r2SCAN run on Zr₄O₆(OH)₄·H₂O (No. 9) finished: enthalpy of formation = -2.54 eV atom⁻¹
HSE06 run on AlHfTaO6 (P42nm) finished: calculated minimum direct energy gap = 4.53 eV, mass density = 8.09 g/cm³, E_compound − E_competing phases = 54 meV/atom
r2SCAN+rVV10 run on copper hafnium iodide Cu₂HfI₆ (No. 147), (20-21) surface finished: E_surf = 0.14 J/m²
r2SCAN run on Ti-Ta-W compound TiTaW₂ (No. 225) finished: mass density = 15.04 g/cm³, E_compound − E_competing phases = 76 meV/atom, crystal binding energy relative to isolated atoms = 7.16 eV atom⁻¹, electronic density of states at the Fermi level N(EF) = 0.84 per eV per atom
r2SCAN+U+rVV10 run on nickel chromium oxide NiCr₂O₇ (No. 63) (remark: the magnetic order is undecided) finished: largest local moment = 1.66 μB, volume magnetization μ0M = 0.00 T, E(lowest non-FM order) − E(FM) = 0.0 meV per magnetic atom
r2SCAN run on wurtzite GeSi (P63mc) finished: volume = 21.3 Å³ per atom
r2SCAN run on bismuth niobium oxide Bi₅Nb₃O₁₆ (No. 3), (111) surface (remark: may be polar) finished: E_surf = 0.94 J/m²
r2SCAN run on calcium nickel silicide CaNiSi (No. 14) finished: volume = 18.4 Å³ per atom
r2SCAN run on thallium lanthanum bismuth oxide TlLa₂BiO₇ (No. 91) finished: volume = 15.3 Å³ per atom
HSE06 run on mercury titanium oxide HgTiO₃ (No. 148) finished: enthalpy of formation = -1.97 eV atom⁻¹
r2SCAN run on gold scandium tungsten nitride AuScW₂N₄ (No. 194) finished: volume = 11.3 Å³ per atom
r2SCAN+rVV10 run on Rb₄AsBr₃ (001) surface (No. 4) (remark: from the mean of two faces 0.6 eV apart; about 0.4 eV more on a face of like energy) finished: ionization potential (semilocal DFT) = 2.28 eV, electron affinity χ from a semilocal functional = 1.34 eV
r2SCAN run on gallium bismuth arsenide Ga₁₂BiAs₁₁ (No. 156) finished: G = 45 GPa, Young's modulus (Y) = 111 GPa
r2SCAN run on AgTa2O6 (Pbcn) finished: volume = 12.4 Å³ per atom
r2SCAN+rVV10 run on In2SbAs (P212121) finished: E_compound − E_competing phases = 78 meV/atom
r2SCAN run on Hf₃Pb₂CN (No. 11) finished: G = 32 GPa, Young's modulus (Y) = 83 GPa
r2SCAN+rVV10 run on lithium phosphide LiP₃ (No. 11) finished: calculated minimum direct energy gap = 1.33 eV
r2SCAN run on lithium hafnium nitride Li₃Hf₉N₁₁ (No. 186) finished: mass density = 11.48 g/cm³, E_compound − E_competing phases = 47 meV/atom, crystal binding energy relative to isolated atoms = 6.72 eV atom⁻¹, electronic density of states at the Fermi level N(EF) = 0.12 per eV per atom
r2SCAN+U run on copper beryllium aluminum oxide CuBe₄AlO₆ (No. 194), (11-21) surface (remark: may be polar) finished: E_surf = 1.73 J/m²
r2SCAN run on RhSiAsP (P21), (001) surface finished: E_vac − E_VBM = 5.17 eV
HSE06 run on ordered Mg₀.₇₅Zn₀.₂₅O (No. 51) finished: net magnetization = 0.00 μB per atom
r2SCAN run on Ca2PaN3 (C2/c), (101) surface finished: E_surf = 0.90 J/m²
HSE06 run on strontium zinc oxide SrZnO₂ (No. 152) finished: calculated minimum direct energy gap = 3.85 eV, calculated Eg^SOC = 3.85 eV [experiment: SrZnO2 (Pnma): band gap 3.95 eV (nanostructure, optical absorption edge)]
r2SCAN+rVV10 run on β-Ba₂TiO₄ finished: net magnetization = 0.00 μB per atom